formula	space group	system	expt.	functional	remark	result
YScPd (001) surface	Pnma	Y-terminated, with Pd beneath	-	r²SCAN	-	tensile surface stress averaged over directions 0.9 N/m
CuCr$_{2}$O$_{4}$ (101) surface	I4$_{1}$/amd	terminated by a half layer of Cr, with Cu beneath	-	r²SCAN	-	work function 3.91 eV
NiAs-type CrSe	-	-	volume = 17.69 Å³/atom (diffraction)	r²SCAN	-	volume 19.2 Å³/atom
Sc2V3O8	P-1	(001) surface, ending in Sc over 2 O, from the bulk band edges	-	r²SCAN+U	-	ionization energy 2.17 eV
Ba$_{4}$GaSbO$_{8}$	Cmmm	Vac$_\text{O}$ (q = 0) defect, lattice site 8o, fractional coordinates 0.26, 0, 0.26, O-rich environment	-	r²SCAN	-	defect formation energy 3.90 eV
beta-Si3N4	P63/m	B on Si's site next to interstitial O	-	HSE	B_Si–O_i(0) can rearrange into a lower defect; B_Si–O_i can rearrange into a lower defect	transition level above valence band (0/-1) 1.27 eV; transition level below conduction band (0/-1) 4.50 eV
CoSb2O6	P42/mnm	(100) surface, ending in 3 O over CoSb2	-	r²SCAN+U	-	surface energy 1.43 J/m2
MoO(PO$_{4}$)	P4/n	(001) face, O-terminated, with Mo and 4 O beneath, from the bulk band edges	-	HSE	-	electron affinity 4.93 eV
SrZr$_{6}$O$_{2}$F$_{22}$	P6$_{3}$mc	Cl$_\text{O}$ defect, 2b site (1/3, 2/3, 0.35)	-	r²SCAN with HSE06 band edges	The perfect crystal gains by a distortion that a defect or a carrier set off in another calculation, so it is probably unstable at 0 K, and these numbers are for the undistorted form	emission width at 300 K (hole capture at charge 0) 0.76 eV
monoclinic Cu$_{2}$GeS$_{3}$	Cc	Sb$_\text{Ge}$ defect	-	r²SCAN with HSE06 band edges	further charges may be stable	unpaired electrons (charge 0) 1; unpaired electrons (charge -1) 0.00
Zn4P6N12S	I-43m	interstitial N	-	HSE	-	transition level above valence band (+1/0) 1.75 eV; transition level below conduction band (+1/0) 4.07 eV; transition level above valence band (0/-1) 3.12 eV; transition level below conduction band (0/-1) 2.70 eV; transition level above valence band (-1/-3) 5.19 eV; transition level below conduction band (-1/-3) 0.63 eV
AgInTe0.2Se1.8	I-42d	random alloy	-	HSE	-	calculated gap bowing 0.40 eV
Sc2VIr5B2	P4/mbm	(100) surface, ending in Sc over Ir	-	r²SCAN	-	work function 4.37 eV
Cd$_{4}$TeSe$_{3}$	R3m	Vac$_\text{Te}$ defect	-	DD-RSH-CAM	further charges may be stable	transition level above valence band (+2/0) 0.58 eV; transition level below conduction band (+2/0) 0.73 eV
perovskite YGaO3	Pnma	interstitial O	-	r²SCAN with HSE06 band edges	-	zero phonon line (hole capture at charge -2) 3.28 eV; relaxation energy (hole capture at charge -2) 1.61 eV; emission peak if radiative (hole capture at charge -2) 1.66 eV; emission width at 300 K (hole capture at charge -2) 0.73 eV
ZrOS	P213	neutral O vacancy, O-rich	-	r²SCAN	-	defect formation energy 5.92 eV
C$_{13}$H$_{14}$Cl$_{2}$N$_{2}$Zn (10$\bar{1}$) surface	P2$_{1}$/m	terminated by 2 H, with 2 H (out of C$_{3}$H$_{4}$Cl), Cl, 2 C, C$_{3}$H$_{2}$Cl (out of C$_{3}$H$_{4}$Cl), ZnC$_{2}$H$_{2}$, C$_{2}$H, H, 2 C and C$_{2}$N$_{2}$H$_{4}$ beneath, from the bulk band edges	-	HSE	-	ionization energy 7.63 eV
Ga$_{4}$AlSb$_{5}$	R3m	Sb$_\text{Al}$ defect	-	HSE	further charges may be stable	transition level above valence band (+2/+1) 0.35 eV; transition level below conduction band (+2/+1) 0.62 eV; transition level above valence band (+1/0) 0.90 eV; transition level below conduction band (+1/0) 0.06 eV
Si	-	O–vacancy pair moving on the Si sublattice, diamond-cubic, q=-1, unpaired electrons: 1	-	RPA+ on r²SCAN's orbitals	The program warned of excitonic_instability at the lowest form or on the highest hop, so an electronic state may not be the lowest; In HSE06 the form with 3 unpaired electrons is 0.09 eV lower, and its own barrier is 2.28 eV; r2SCAN's gap at that k-point is only 0.46 eV in one structure, and the RPA is unsure at small gaps; The program warned of lost_moment; this method missed its lab check	migration barrier (in all three dimensions) 1.56 eV
InGaZnO4	P2/m	Ga on Zn's site next to Zn on Ga's site, an ordered alloy	-	PBE0	-	transition level above valence band (+1/0) 0.58 eV
Ti$_{7}$NbN$_{8}$	Fm$\bar{3}$m	Ni at infinite dilution	-	r²SCAN	it replaces Nb; with a chemical potential of -1.65 eV for the replaced atom	heat of solution from its element 0.88 eV
Li$_{2}$SrGeS$_{4}$	I$\bar{4}$2m	Vac$_\text{Sr}$ defect, growth conditions most conducive to defect formation	-	r²SCAN with HSE06 band edges	further charges may be stable	formation energy with Fermi level in mid gap 0.81 eV
ZrO$_{2}$	Pca2$_{1}$	Co$_\text{Zr}$ defect	-	r²SCAN with HSE06 band edges	-	emission width at 300 K (electron capture at charge -1) 0.68 eV
2H-MoS$_{2}$	-	Au$_\text{i}$ defect	-	HSE	further charges may be stable	transition level above valence band (+1/-1) 1.34 eV; transition level below conduction band (+1/-1) 0.11 eV
YSc$_{3}$O$_{6}$	P2$_{1}$/m	F$_\text{O}$ defect, 2e Wyckoff site, (x, y, z) = (0.12, 0.25, 0.96)	-	r²SCAN with HSE06 band edges	-	transition level above valence band (+1/0) 4.23 eV; transition level below conduction band (+1/0) 0.04 eV
hexagonal La2O3	P-3m1	Mg on La's site, in the growth that favours it most	-	r²SCAN with HSE06 band edges	further charges may be stable	formation energy with Fermi level in mid gap 0.64 eV
defect zinc-blende Si$_{3}$P$_{4}$	-	self-localized hole	-	r²SCAN	no self-trapped carrier was found	trapping energy 0.00 eV
Hf2Ga3	Fdd2	dilute Zn solute	-	r²SCAN	it replaces Ga; with a chemical potential of -0.39 eV for the replaced atom	heat of solution from its element -0.02 eV
AgAlSeS	Cc	F$_\text{S}$ defect, growth conditions most conducive to defect formation	-	r²SCAN with HSE06 band edges	-	formation energy with Fermi level at valence band top (charge +1) 0.28 eV; formation energy with Fermi level at valence band top (charge 0) 2.63 eV; formation energy with Fermi level at valence band top (charge -1) 4.06 eV
2H-WSe$_{2}$	P6$_{3}$/mmc	H$_\text{i}$-H$_\text{i}$ pair	-	HSE	shallow levels aren't counted	highest stable charge 2 e; lowest stable charge 0 e
monoclinic HfO2	P21/c	W on Hf's site next to interstitial H	-	r²SCAN	some electrons of W_Hf–H_i(-2) may be the host's own; some electrons of W_Hf–H_i(-3) may be the host's own	transition level above valence band (-2/-3) 4.36 eV
Mg2Zn3SeS4	I-4m2	interstitial H, in the growth that favours it most	-	r²SCAN with HSE06 band edges	-	formation energy with Fermi level at valence band top (charge +1) 0.07 eV; formation energy with Fermi level at valence band top (charge -1) 4.26 eV